First-principles data

Calculations on Pb2Bi2S5 (space group P-3m1) with r2SCAN+rVV10 yield a formation energy of -0.53 eV per atom.
Calculations on strontium tantalum oxynitride (space group #127) with r²SCAN yield a magnetic moment of 0.00 μB per atom.
With r²SCAN, we obtain for Zr3Pt4Ge4 (space group #71) a formation energy of -0.87 eV per atom.
With r²SCAN, we obtain for V5Ga3 (space group I4/mcm) a formation energy of -0.28 eV per atom.
Calculations on CsCuF4 (space group #140) with DD-r2SCANH with spin-orbit coupling yield a calculated band gap of 7.52 eV.
With r2SCAN+rVV10, we obtain for molysite (iron trichloride) a gain of a spin spiral over the lowest collinear order of 0.5 meV per magnetic atom, a twist of the spin spiral of 230 ° per nm, a period of the spin spiral of 16 Å and an angle from collinear of the spiral's nearest spins that turn of 69 °.
With r2SCAN+rVV10, we obtain for Mn2F7 (space group #2) a largest atomic moment of 2.99 μB, a magnetisation of 0.00 T and a lead of parallel spins over the best other order of -2 meV per magnetic atom.
Calculations on RbMnWBr6 (space group #51) with r2SCAN+U+rVV10 yield a formation energy of -1.09 eV per atom.
Calculations on Rb2AgCoCl6 (space group #225) with r2SCAN+rVV10 (remark: the magnetic order is undecided) yield a magnetic moment of 0.00 μB per atom.
With r²SCAN, we obtain for K2CoO2 (space group #19) a density of 3.14 g/cm³ and a cohesive energy of 3.74 eV/atom.
With r²SCAN, we obtain for TiMn2Pt3Sb3 (space group #38) a magnetic moment of 0.00 μB per atom.
Calculations on Si3B18As8S (space group #150) with r2SCAN+rVV10 yield a magnetic moment of 0.00 μB per atom.
Calculations on lutetium orthoaluminate (space group #12) with HSE06 yield a volume of 12.4 Å³ per atom.
With r²SCAN, we obtain for EuScReH6 (space group #216) a shear modulus of 31 GPa and a Young's modulus of 82 GPa.
With PBE+U, we obtain for CoMnF6 (space group #5) a formation energy of -2.46 eV per atom.
Calculations on plumbous bromide (space group #225) with r²SCAN yield a magnetic moment of 0.00 μB per atom.
With r²SCAN, we obtain for Ag2MnSnS4 (space group #31) a density of 4.55 g/cm³, an energy above competing phases of 6 meV/atom and a cohesive energy of 3.53 eV/atom. Experimentally, it has a density of 4.574 g/cm³ (agmantinite, orthorhombic, calculated from X-ray cell).
With a study of an altermagnet's splitting in HSE06 (with r2SCAN+rVV10's k-mesh correction), we obtain for OsO2F (space group #9) a mean altermagnetic splitting in HSE06 of 0.097 eV.
Calculations on BaCu2In2Se5 (space group P2221) with HSEsol yield a magnetic moment of 0.00 μB per atom.
Calculations on Ba2HgAs2 (space group #36) with HSE06 yield a calculated least direct gap of 0.64 eV.
With r2SCAN+U, we obtain for delafossite copper(I) ferrite (space group #166) a density of 5.50 g/cm³ and an energy above competing phases of 12 meV/atom. In the lab, it shows a density of 5.503 g/cm³ (delafossite, calculated from lattice constants, X-ray cell).
Calculations on Ti2Si (space group Fm-3m) with PBE yield a volume of 17.7 Å³ per atom.
With r2SCAN+rVV10, we obtain for TiRhAs (space group P-62m) a volume of 14.9 Å³ per atom. Measurements on TiRhAs (Pnma) find a volume of 14.88 Å³/atom (diffraction).
With r2SCAN+U, we obtain for BaMnSbF (space group #129) a largest atomic moment of 4.43 μB, a magnetisation of 0.00 T and a lead of parallel spins over the best other order of -200.4 meV per magnetic atom. As measured, it has an ordered moment of 3.66 μB (tetragonal ZrCuSiAs-type, for Mn, 4 K, neutron powder diffraction).
With r²SCAN, we obtain for Ni3Fe2Te2O12 (space group #146) a density of 6.16 g/cm³ and a cohesive energy of 4.51 eV/atom.
Calculations on AgPtAsS2 (space group #36) with HSE06 yield a calculated band gap of 0.71 eV.
Calculations on Zr2NiAl3 (space group #194) (compare: mixture) with PBEsol against the same mixture yield an energy in PBEsol above the mixture of its competing phases of 12 meV per atom.
With r²SCAN, we obtain for dimagnesium cobalt pentahydride (space group #107) (no spin) a formation energy of -0.29 eV per atom. Experiment gives Mg2CoH5 (P4/nmm) a formation enthalpy of -215 kJ/mol, or -0.279 eV/atom.
Calculations on Sr2Mn3O8 (space group #12) with r2SCAN+U (remark: the magnetic order is undecided) yield a largest atomic moment of 2.66 μB, a magnetisation of 0.64 T and a lead of parallel spins over the best other order of 0.0 meV per magnetic atom.
Calculations on CaGdCu2Ge2 (space group #164) with r²SCAN yield an energy above competing phases of 0 meV/atom, a cohesive energy of 4.23 eV/atom and a states at Fermi level of 0.37 per eV per atom.
With r²SCAN, we obtain for SrPt3Cu2 (space group #65) a density of 12.70 g/cm³, an energy above competing phases of 118 meV/atom, a cohesive energy of 4.91 eV/atom and a states at Fermi level of 0.50 per eV per atom.
Calculations on SrGa4 (space group #139) with PBE yield a calculated band gap of 0.00 eV.